Calculated properties

Compound & Symmetry & System & Functional & Remark & Result & lab value \\
\hline
orthorhombic ordered Ta$_{0.5}$Nb$_{0.5}$B$_{2}$ & Pmmm & - & DFT-r2SCAN & - & density 9.567 g/cm3; average nearest-neighbor distance 2.001 Å & - \\
orthorhombic CdMnSSe & Pmm2 & spins alternating (010) planes & DFT-PBEsol & - & density 4.839 g/cm3; average nearest-neighbor distance 2.465 Å & - \\
trigonal SrAu$_{2}$S$_{2}$ & P-3m1 & - & DFT-r2SCAN & - & density 7.900 g/cm3; average nearest-neighbor distance 2.608 Å; lattice constant a 4.270 Å; avg. NN distance at the Au site (4 neighbors) 2.661 Å & - \\
monoclinic Nb$_{10}$V & C2/m & - & DFT-r2SCAN & - & density 8.400 g/cm3; average nearest-neighbor distance 2.794 Å; lattice constant a 13.48 Å; lattice parameter b 4.648 Å; cell length c 7.122 Å; lattice angle β of the conventional cell 119.8 degrees & - \\
rhombohedral Au$_{2}$InSn & R3m & - & DFT-PBEsol & - & density 11.59 g/cm3; average nearest-neighbor distance 2.807 Å; lattice constant a 3.960 Å; cell length c 19.86 Å; smallest separation between any gold atom and another atom 2.792 Å & - \\
rhombohedral MgTiCl$_{6}$ & R-3 & - & DFT-PBEsol & - & density 2.679 g/cm3; average nearest-neighbor distance 2.356 Å; lattice constant a 6.089 Å; cell length c 16.50 Å; avg. NN distance at the Cl site (2 neighbors) 2.419 Å & - \\
PbSi3 & P3m1 & - & DFT-r2SCAN & - & density 4.963 g/cm3; average nearest-neighbor distance 2.433 Å; lattice constant a 4.067 Å; cell length c 20.42 Å; avg. NN distance at the Pb site (4 neighbors) 2.609 Å & - \\
trigonal Sn$_{3}$Ta$_{2}$SSe$_{9}$ & P3m1 & - & r²SCAN+rVV10 & - & density 6.641 g/cm3; average nearest-neighbor distance 2.647 Å; lattice constant a 3.686 Å; cell length c 31.04 Å; avg. NN distance at the Ta site (6 neighbors) 2.633 Å & - \\
CoAuPd4Sn6 & P-3m1 & - & DFT-r2SCAN & - & density 9.652 g/cm3; average nearest-neighbor distance 2.695 Å; lattice constant a 4.060 Å; cell length c 16.80 Å; avg. NN distance at the Pd site (8 neighbors) 2.759 Å & - \\
trigonal Co$_{3}$PtNi$_{2}$ & P3m1 & - & DFT-PBEsol & - & density 11.85 g/cm3; average nearest-neighbor distance 2.449 Å; lattice constant a 2.558 Å; cell length c 12.10 Å; avg. NN distance at the Co site (12 neighbors) 2.508 Å & - \\
rhombohedral Ni$_{3}$N$_{2}$ & R-3c & - & DFT-r2SCAN & - & density 7.287 g/cm3; average nearest-neighbor distance 1.951 Å; lattice constant a 5.009 Å; cell length c 12.84 Å; avg. NN distance at the Ni site (4 neighbors) 1.973 Å & Ni3N2 (phase not stated): density = 7.52 g/cm³ \\
rhombohedral Ta$_{3}$Tl$_{2}$S$_{6}$ & R32 & - & DFT-PBEsol & - & density 8.240 g/cm3; average nearest-neighbor distance 2.579 Å; lattice constant a 5.768 Å; cell length c 24.00 Å; avg. NN distance at the Tl site (9 neighbors) 3.193 Å & - \\
C7H6As2 & P21 & - & HSE06+D3 & - & density 2.079 g/cm3; average nearest-neighbor distance 1.231 Å; lattice constant a 8.074 Å; lattice parameter b 6.074 Å; cell length c 8.513 Å; lattice angle β of the conventional cell 113.3 degrees & - \\
α-AgSbS$_{2}$ & C2/c & started as C2 & DFT-r2SCAN & - & density 5.043 g/cm3; average nearest-neighbor distance 2.455 Å; lattice constant a 12.78 Å; lattice parameter b 4.617 Å; cell length c 13.26 Å; lattice angle β of the conventional cell 98.62 degrees & density = 5.25 g/cm³ (miargyrite, specific gravity of mineral), a = 12.859, c = 13.227 Å (295 K, powder XRD, on the paper's own axes) \\
tetragonal LiScPdGe & P4$_{2}$22 & - & DFT-r2SCAN & - & density 5.860 g/cm3; average nearest-neighbor distance 2.692 Å; lattice constant a 6.442 Å; cell length c 6.308 Å & - \\
monoclinic PdHg$_{2}$ & C2/m & - & DFT-r2SCAN & - & density 13.90 g/cm3; average nearest-neighbor distance 2.809 Å; lattice constant a 10.77 Å; lattice parameter b 3.910 Å; cell length c 5.892 Å; lattice angle β of the conventional cell 102.3 degrees & - \\
tetragonal Sr$_{2}$IrO$_{4}$ & P4/mmm & - & DFT-r2SCAN & - & density 6.213 g/cm3; average nearest-neighbor distance 2.130 Å; lattice constant a 5.831 Å; cell length c 3.391 Å; avg. NN distance at the Sr site (8 neighbors) 2.673 Å & - \\
cubic WLi$_{6}$ & Fm-3m & - & DFT-PBEsol & doubtful: a missing or small moment may come from starting with too little spin, or none & density 2.932 g/cm3; average nearest-neighbor distance 2.826 Å; lattice constant a 7.994 Å; avg. NN distance at the Li site (10 neighbors) 2.826 Å & - \\
trigonal W$_{2}$Co$_{8}$NiGa & P3m1 & - & DFT-PBEsol & - & density 11.84 g/cm3; average nearest-neighbor distance 2.371 Å; lattice constant a 4.603 Å; cell length c 7.396 Å; avg. NN distance at the W site (16 neighbors) 2.726 Å & - \\
Li7Cu & Fm-3m & - & DFT-PBEsol & - & density 1.387 g/cm3; average nearest-neighbor distance 2.873 Å; lattice constant a 8.127 Å; avg. NN distance at the Li site (12 neighbors) 2.873 Å & - \\
Mg3Cu3Bi4 & P-43m & - & DFT-r2SCAN & - & density 6.907 g/cm3; average nearest-neighbor distance 2.752 Å; lattice constant a 6.418 Å; avg. NN distance at the Bi site (6 neighbors) 2.804 Å & - \\
tetragonal UIn & P4/mmm & - & DFT-PBEsol & - & density 13.71 g/cm3; average nearest-neighbor distance 2.859 Å; lattice constant a 2.859 Å; cell length c 5.227 Å; avg. NN distance at the In site (12 neighbors) 3.156 Å & - \\
TiNiC2 & P4/nmm & - & DFT-r2SCAN & - & density 5.824 g/cm3; average nearest-neighbor distance 1.697 Å; lattice constant a 3.243 Å; cell length c 7.083 Å; avg. NN distance at the Ti site (5 neighbors) 2.238 Å & - \\
monoclinic Au$_{2}$HgSiSe$_{3}$Te & Cm & - & DFT-PBEsol & - & density 8.131 g/cm3; average nearest-neighbor distance 2.445 Å; lattice constant a 8.911 Å; lattice parameter b 8.430 Å; cell length c 6.965 Å; lattice angle β of the conventional cell 129.6 degrees & - \\
orthorhombic Pt$_{2}$FeCo & Imm2 & - & DFT-PBEsol & - & density 15.83 g/cm3; average nearest-neighbor distance 2.457 Å; lattice constant a 2.763 Å; lattice parameter b 4.358 Å; cell length c 8.800 Å; avg. NN distance at the Pt site (8 neighbors) 2.644 Å & - \\
monoclinic GePSe & C2/m & - & r²SCAN+D3(BJ) & - & density 4.286 g/cm3; average nearest-neighbor distance 2.318 Å; lattice constant a 11.59 Å; lattice parameter b 3.708 Å; cell length c 6.620 Å; lattice angle β of the conventional cell 95.90 degrees & - \\
tetragonal ZrGaMg$_{2}$ & I4/mmm & - & DFT-r2SCAN & - & density 4.258 g/cm3; average nearest-neighbor distance 2.854 Å; lattice constant a 4.036 Å; cell length c 10.03 Å; avg. NN distance at the Mg site (12 neighbors) 3.097 Å & - \\
orthorhombic Sc$_{2}$Zn$_{5}$Ga & Amm2 & - & DFT-r2SCAN & - & density 6.221 g/cm3; average nearest-neighbor distance 2.711 Å; lattice constant a 4.329 Å; lattice parameter b 5.762 Å; cell length c 10.41 Å; avg. NN distance at the Ga site (12 neighbors) 2.851 Å & - \\
tetragonal NiAuSn$_{4}$ & P4/mmm & - & DFT-r2SCAN & - & density 8.887 g/cm3; average nearest-neighbor distance 2.765 Å; lattice constant a 4.534 Å; cell length c 6.640 Å; avg. NN distance at the Sn site (9 neighbors) 3.017 Å & - \\
trigonal ordered GeCdSe$_{0.5}$Te$_{1.5}$ & P3m1 & - & r²SCAN+rVV10 & - & density 5.295 g/cm3; average nearest-neighbor distance 2.745 Å; lattice constant a 4.215 Å; cell length c 16.95 Å; avg. NN distance at the Cd site (3 neighbors) 2.680 Å & - \\
trigonal Ag$_{3}$CuAl$_{6}$ & P3m1 & - & DFT-r2SCAN & - & density 5.417 g/cm3; average nearest-neighbor distance 2.540 Å; lattice constant a 4.292 Å; cell length c 10.55 Å; avg. NN distance at the Ag site (11 neighbors) 2.775 Å & - \\
hexagonal RuN$_{3}$O$_{3}$I & P6$_{3}$mc & - & HSE06+D3 & - & density 3.072 g/cm3; average nearest-neighbor distance 1.426 Å; lattice constant a 7.635 Å; cell length c 6.810 Å; mean first-shell distance at the I site 2.686 Å & - \\